Calculated properties

When CsBa<sub>2</sub>Ta<sub>2</sub>O<sub>6</sub>(BO<sub>3</sub>) (P-42<sub>1</sub>m) is calculated with r²SCAN, the ΔH<sub>f</sub> is -3.02 eV per atom.
When Ir<sub>19</sub>Al<sub>16</sub>Si<sub>26</sub> (C2) is calculated with r²SCAN, the ΔH<sub>f</sub> is -0.64 eV per atom.
We ran r²SCAN+rVV10 on the (010) surface of Cs2ZrO3 (Cmce) and found that its ionization potential is 3.81 eV.
When Li<sub>2</sub>MgSnSe<sub>4</sub> (Pc) is calculated with r²SCAN+rVV10, the incompressibility is 34 GPa.
We ran HSE06+D3 on RuMo<sub>17</sub>S<sub>36</sub> (Amm2) and found that its ΔH<sub>f</sub> is -0.92 eV per atom.
When interstitial hydrogen (H<sub>i</sub>) in V<sub>2</sub>Re (I4/mmm) is calculated with BEEF-vdW, the H-induced change in net cell magnetic moment (one atom added) is 0.00 μB.
When ordered In<sub>0.5</sub>Ga<sub>0.5</sub>N (P-4m2) is calculated with HSEsol, the theoretical band-gap energy is 1.24 eV. As measured, In0.5Ga0.5N (alloy, wurtzite, P63mc) has a band gap of 1.75 eV (film, 295 K, optical absorption).
When the (001) surface of Ba3SrAg8Si4S16 (P222) is calculated with r²SCAN+rVV10, the surface energy per unit area is 1.14 J m-2.